Computed values

Q: What does DFT (PBEsol) give for NaCl-type ScAs?
A: The V/N is 19.9 A^3/atom.
As measured, it has a volume of 20.39 Å³/atom (diffraction).

Task: estimate the DFT-LDA result for ZnGe₂Sn₃O₆ in P4mm.
Answer: V/N 15.3 A^3/atom

Q: What does PET-OMAD-S (machine-learned potential) give for HfZr3N4 in P-3m1 (P-3m1 order with 12% unlike pairs)?
A: The V/N is 11.6 A^3/atom.

Task: estimate the r2SCAN meta-GGA result for Cu₃SSe₂ in Cmcm.
Answer: V/N 18.5 A^3/atom

Q: What does PBE+D3(BJ) give for W3MoSe2Te6 in Pm?
A: The V/N is 23.7 A^3/atom.

Task: estimate the DFT-LDA result for GaN in P6₃/mmc.
Answer: V/N 15.4 A^3/atom
Measurements on GaN (P63mc) find a volume of 11.52 Å³/atom (diffraction).

Q: What does MACE-MPA-0+D3(BJ) (machine-learned potential) give for Mg₂AlTaO₆ in P4/mmm?
A: The V/N is 11.3 A^3/atom.

Task: estimate the DFT (PBE) result for GaAlO₃ in R-3 (under biaxial strain of +0.75% in the (0001) plane).
Answer: V/N 9.5 A^3/atom